[WC] InCu4Au (F-43m), neutral Au on the In site, 24-atom supercell: DOS near EF (about ±0.4 eV) = 0.328 states/eV per atom
[r2SCAN] V2MoB6 (P6/mmm), W substituting for V, 1 in 6: DOS near EF (about ±0.4 eV) = 0.421 states/eV per atom
[HISS] Zr2HfScN (P2/m), W at the Zr position, sublattice concentration 1/12: DOS near EF (about ±0.4 eV) = 0.624 states/eV per atom
[TASK] Ni2CuMg5O8 (P4/mmm), neutral Mg vacancy (site 1 of 2), 32-atom supercell (remark: doubtful): DOS near EF (about ±0.4 eV) = 0.156 states/eV per atom, DOS spin polarization near EF = 55.81 %, M_tot per cell = 4.717 Bohr magnetons, maximum spin magnetic moment on a single atom = 1.572 Bohr magnetons
[r2SCAN] Hf2BiNaO6 (C2/m), Nb at the Hf position, sublattice concentration 1/6: lattice parameter a = 11.00 angstrom, b-axis length = 5.719 angstrom, unit cell dimension c = 5.458 angstrom, ⟨d⟩ from the doped site to its 5 NNs = 2.038 angstrom, relative change in mean atomic volume = -4.065 %
[SevenNet-0 (machine-learned potential)] EuGa4 (I4/mmm): volume = 21.0 Å³ per atom; vs measured: volume 20.94 Å³/atom (diffraction)
[SevenNet-l3i5 (machine-learned potential)] La2CrAl3 (P63/mmc), Mo substituting for Cr, 1 in 6: substitution energy E_sub = -0.17 eV
[PBEsol] Pb3SnSe4 (I4/mmm), (100) surface, 6.1 Å film: surface energy per unit area = 0.16 J/m^2